Computed values

Ag1 Mg1 O6 S2 (C2/m) by rMS-RPBEl -> mean atomic volume 14.3 Å³ per atom
CdZn3O4 (P-4m2), -0.5% uniaxial strain along [001] by optB86b-vdW -> mean atomic volume 13.1 Å³ per atom
Mo3 S6 Te2 Ti1 (P3m1) by rVV10 -> mean atomic volume 20.7 Å³ per atom
I2 O2 Pb2 Sr1 (C2/m), +3% biaxial strain in the (001) plane by r²SCAN+rVV10 -> mean atomic volume 29.1 Å³ per atom
LiNiAl<sub>2</sub> intermetallic (Fm-3m) by PET-OMat-S (machine-learned potential) -> mean atomic volume 12.7 Å³ per atom
As2 Bi1 Sb1 (R3m), +0.5% uniaxial strain along [1-100] by LDA -> mean atomic volume 26.7 Å³ per atom
CsCl-type PdIn, +1% biaxial strain in the (111) plane by LDA -> mean atomic volume 17.0 Å³ per atom
hexagonal close-packed ruthenium, -1.5% uniaxial strain along [0001] by PBEsol -> mean atomic volume 13.2 Å³ per atom; vs observed: unstrained Ru (P63/mmc): volume 13.57 Å³/atom (diffraction)
P1 S1 Ti1 (P4/nmm) by optB86b-vdW -> mean atomic volume 14.7 Å³ per atom
IBr3 (P-1), at 1 GPa by r²SCAN+D3(BJ)-ATM -> mean atomic volume 32.7 Å³ per atom
As4 Ga3 In2 Sb1 (R3m), +1% biaxial strain in the (0001) plane by r2SCAN -> mean atomic volume 26.7 Å³ per atom
CaLa2YRu (P4/mmm) by TM -> mean atomic volume 34.2 Å³ per atom
TaNb<sub>3</sub>Mo<sub>3</sub>Al intermetallic (R3) by PET-OMAD-S (machine-learned potential) -> mean atomic volume 16.5 Å³ per atom
Al4NSb3 (I-42m), +3% uniaxial strain along [110] by PBEsol -> mean atomic volume 22.9 Å³ per atom
Cs3Rb3Au2Br4 (C2/m) by PBEsol -> mean atomic volume 43.2 Å³ per atom
gallium aluminum phosphide (GaAl<sub>2</sub>P<sub>3</sub>) (Immm) by r2SCAN -> mean atomic volume 16.3 Å³ per atom